crystal	space group	observed	functional	result
monoclinic NaYMgWO6	P21	-	DFT (r2SCAN)	shear modulus μ 78 GPa; Young's modulus 197 GPa
orthorhombic K2CoO3	Cmme	-	DFT (r2SCAN)	volume 18.1 Å³ per atom
rhombohedral LiO2	R-3m	LiO2 (Fm-3m): volume 8.59 Å³/atom (diffraction)	r2SCAN+rVV10	volume 8.9 Å³ per atom
Ca3ScPS3	P4/mmm	-	DFT (r2SCAN)	incompressibility 70 GPa
cubic V6CoNi	Pm-3	-	DFT (r2SCAN)	incompressibility 222 GPa
orthorhombic CoVWN4	Imm2	-	DFT (r2SCAN)	E_f -0.46 eV per atom
Ba2MgIrO6	R-3m	-	DFT (r2SCAN)	ρ 7.10 g/cc; signed distance to the hull of all other phases (positive above) 30 meV/atom; cohesive energy 5.28 eV per atom
triclinic Al3Sn2F17	P-1	-	DFT (r2SCAN)	incompressibility 45 GPa
ZrTiFe4	F-43m	-	DFT (r2SCAN)	largest local moment 2.51 Bohr magnetons; net magnetization 0.95 T; modulus of the electron spin polarization P(E_F) 8 %
tetragonal Mg5Ni2RuO8	I4/mmm	-	DFT (r2SCAN)	shear modulus μ 116 GPa; Young's modulus 288 GPa
monoclinic MgNiFeSnSe4	P21/m	-	r2SCAN+rVV10	ρ 5.39 g/cc; cohesive energy 3.86 eV per atom; D(E_F) 0.268 per eV per atom
monoclinic FePdF5	C2/c	-	r2SCAN+U	volume 13.4 Å³ per atom
HfTi4As3	Pnma	-	r2SCAN, at 300 K with vibrations	phonon-corrected volume V at 300 K from the r2SCAN meta-GGA 16.70 Å³ per atom
V6InSn	P4/mmm	-	DFT (r2SCAN)	shear modulus μ 54 GPa; Young's modulus 143 GPa
monoclinic La2Ni2O5	C2/c	-	r2SCAN+U	E_f -2.55 eV per atom
TiMoPt2	Pmma	-	DFT (r2SCAN)	E_f -0.69 eV per atom
ZnAlN	P1	-	DFT (r2SCAN)	total magnetic moment per atom 0.00 μB per atom
monoclinic Hf3Pd4P4	Pm	-	DFT (r2SCAN)	calculated electronic band gap 0.00 eV
triclinic CuAl2SbO6	P-1	-	r2SCAN+rVV10	E_f -2.30 eV per atom
tetragonal Co2PdBi	I4/mmm	-	r2SCAN+rVV10	E_f 0.33 eV per atom
YCo3B2	P6/mmm	-	DFT (r2SCAN)	spin-spiral stabilization energy relative to the most stable collinear configuration 0.0 meV per magnetic atom; twist rate of the spin spiral 0 ° per nm; deviation from collinearity of the nearest mutually rotated spins in the spin spiral 0.00 deg
orthorhombic Ti4MoNi3	Cmmm	-	DFT (r2SCAN)	ρ 6.90 g/cc; signed distance to the hull of all other phases (positive above) 30 meV/atom; cohesive energy 5.10 eV per atom; D(E_F) 0.93 per eV per atom
Er8Mn7O24	P-1	-	r2SCAN+U	E_f -3.07 eV per atom
Li2Tc4O9	C2/c	-	DFT (r2SCAN)	E_f -1.73 eV per atom
O-Ti2NbAl	-	-	DFT (r2SCAN)	volume 16.8 Å³ per atom
tetragonal Sc3Zr2Co4Pd6Al5	I-4m2	-	DFT (r2SCAN)	volume 15.4 Å³ per atom
trigonal Fe6CoRhPt	P-3m1	-	DFT (r2SCAN)	total magnetic moment per atom 2.36 μB per atom
Sc2V5Fe4Ni2Sb7	I-4m2	-	DFT (PBEsol)	ρ 7.53 g/cc; signed distance to the hull of all other phases (positive above) 64 meV/atom; D(E_F) 0.52 per eV per atom
monoclinic Ga3Bi5	C2/m	-	r2SCAN+rVV10	E_f 0.01 eV per atom
orthorhombic Lu2ZnO4	Pmn21	-	DFT (r2SCAN)	volume 13.4 Å³ per atom
trigonal CaZn2CoTe4	P3m1	-	DFT (r2SCAN)	ρ 5.66 g/cc; signed distance to the hull of all other phases (positive above) 57 meV/atom; cohesive energy 3.09 eV per atom; D(E_F) 0.17 per eV per atom
trigonal Ni2Fe2O3(SeO3)2	P321	-	r2SCAN+U+rVV10	calculated min. direct gap 2.59 eV